TaMoS2Se2 [P3m1] by vdW-DF-cx (remark: doubtful: it includes the strain energy of another functional's geometry) → E_f -0.9 eV/atom
titanium(IV) sulfide [P-3m1] by PBE+D3(BJ) → cell length a 3.356 Å, length of lattice vector c 5.512 Å, density 3.458 g/cm3, mean NN distance 2.408 Å, minimum first-shell coordination distance d_min of S 2.408 Å, maximum distance from S to its first-shell neighbors 2.408 Å; vs expt.: a = 3.407, c = 5.695 Å (1T, CdI2-type), density 3.22 g/cm³ (hexagonal)
Pt4SSe4Te3 [P3m1], +1.5% biaxial strain in the (0001) plane by PBE+D3(BJ) → strain-induced change in total energy 5.186 meV atom⁻¹, ⟨σ∥⟩ (tension positive) 2.630 GPa
NiCo2Ag [P4/mmm] by PBE → atomic volume 13 Å³ per atom
Ba2HfPbO6 [Cmmm], keeping the Sr2HfPbO6 lattice by HSE06@PBE → calculated E_gap 2.2 eV
Li2Ge5 [P4/mbm] by MS2 (remark: doubtful: the k-mesh, or the interpolation on it, may be too coarse) → density of states within about 0.4 eV of the Fermi energy 0.281 states/eV per atom
InGa3AlSb5 [R3m] by PET-OMAD-S+D3(BJ) (machine-learned potential) → E_f 0.0 eV/atom
Pb2F3Cl [R3m] by PBEsol → total (electronic + ionic) dielectric constant 22
Ni7Ge2Si2 [P3m1], at 2 GPa by AM05 → calculated E_gap 0.0 eV
yttrium tantalate [Imm2] by PBEsol → density 4.257 g/cm3, mean NN distance 1.938 Å; vs expt.: YTaO4 (phase not stated): density 7.5 g/cm³ (Nb-activated phosphor)
ordered Si0.25Ge0.75O2 [C2], +2% axial strain along [010] at fixed cross-section by PBEsol → electron band mass 0.51 m₀
ordered W0.5Mo0.5Te2 [P-6m2], at 4 GPa by GW (G₀W₀@PBE) → calculated smallest valence-to-conduction band gap at the same k-point 1.109 eV
W2MoS4Se2 [P3m1] by PBE+D3(BJ) → hole effective mass (harmonic mean over directions) 0.730 m₀
wurtzite indium(III) phosphide [P63mc] by PET-OMat-S (machine-learned potential) → elastic stiffness constant C44 26.95 GPa
Y2TaNbO8 [P2] by GLLB-SC → hole effective mass (harmonic mean over directions) 2.014 m₀
Mn5Se8 [C2/m] by PBEsol → E_f -0.4 eV/atom
In2GaAl3P3As3 [Cm] by r²SCAN → E_f -0.5 eV/atom
tantala [Pmmn], +1.5% equibiaxial strain in (001) by PET-OMat-S (machine-learned potential) (remark: doubtful: the result may have an error that comes from the set-up or the analysis) → min. optical phonon freq. at Γ (imag. as negative) 11.49 cm⁻¹
BaMg2Bi2 [P-3m1] by GW (G₀W₀@PBE) → calculated E_gap 1.0 eV
CoFe [P-6m2], [0001], [11-20] shear strain component = +2.25% by PBE (remark: not the ground state) → total magnetic moment per atom 2.0 μB per atom; vs expt.: unstrained CoFe (phase not stated): saturation moment per atom 2.4 μB (293 K)
KSn2PCl6 [P4/mmm] by PET-OMAD-S (machine-learned potential) → min. optical phonon freq. at Γ (imag. as negative) -49.02 cm⁻¹
GdNi4C [P6/mmm] by PBE+U → atomic volume 12 Å³ per atom
EuNi2Ge2 [I4/mmm], -1.5% axial strain along [110] at fixed cross-section by PBE → mean NN distance 2.530 Å, minimum first-shell coordination distance d_min of Eu 3.173 Å, maximum distance from Eu to its first-shell neighbors 3.245 Å
InGa5SbAs5 [P3m1], -1% equibiaxial strain in (0001) by PBEsol → atomic volume 24 Å³ per atom